DFT results

At the HSE06 level, Fr3Sb2Cl9 [R3m] shows a calculated energy band gap of 3.47 eV. According to r²SCAN+rVV10, BrGdI [R3m, rhombohedral] has a net magnetic moment μ of 2.67 Bohr magnetons per atom. According to r²SCAN, OsGe2 [C2/m] has a calculated energy band gap of 0.00 eV. At the r²SCAN level, BaCu4LaO8 [Cmmm, orthorhombic] shows a heat of formation of -1.60 eV per atom. At the HSE06 level, MgBeH4 [I-4] shows a heat of formation of -0.13 eV per atom. At the PBEsol+DMFT at 600 K, paramagnetic level, AlCrF6 [R-3] (double counting: following, kelvin: 600) shows a calculated energy gap of the paramagnetic state from dynamical mean-field theory of 4.8 eV, a maximum persistent local magnetic moment along one axis in the paramagnetic state (DMFT) of 2.9 Bohr magnetons and a largest instantaneous local magnetic moment along one axis from DMFT of 3.03 Bohr magnetons. According to r²SCAN, Li2MoO5Si [P4/nmm, tetragonal] (no spin) has a calculated E_g^dir of 0.72 eV. At the r²SCAN level, HgPPt5 [P4/mmm, tetragonal] shows a shear modulus G of 57 GPa and a Young's modulus E of 157 GPa. According to r²SCAN+D3, BiCdClSe2 [Pnma, orthorhombic] has a heat of formation of -0.80 eV per atom. According to GGA-PBE, sodium hafnate [P6_3/mcm, hexagonal] has a ρ of 5.68 g/cc, an energy above the lowest-energy combination of other phases of 164 meV per atom and a cohesive energy E_c of 5.41 eV per atom. At the r²SCAN level, In2N4SnZn [Pm, monoclinic] shows a heat of formation of -0.05 eV per atom. At the GGA-PBEsol level, CGd2La4Pb2 [I4/mmm, tetragonal] shows a net magnetic moment μ of 0.00 Bohr magnetons per atom. According to r²SCAN, BeMgN4Si2 [Pc, monoclinic] (remark: without LO-TO splitting) has a highest optical phonon frequency at Γ of 968 1/cm. At the r²SCAN+rVV10 level, cubic Cl3CsHg shows a ρ of 4.96 g/cc, an energy above the lowest-energy combination of other phases of 7 meV per atom and a cohesive energy E_c of 2.59 eV per atom. In experiments on Bi2WO6 (Pca21), the formation enthalpy is -1441 kJ/mol (oxide-melt solution calorimetry). According to r²SCAN, bismuth tungsten oxide [Aea2, orthorhombic] has a heat of formation of -1.84 eV per atom. According to r²SCAN, Cs5MnO4 [P-1, triclinic] has a ρ of 4.94 g/cc and a cohesive energy E_c of 3.24 eV per atom.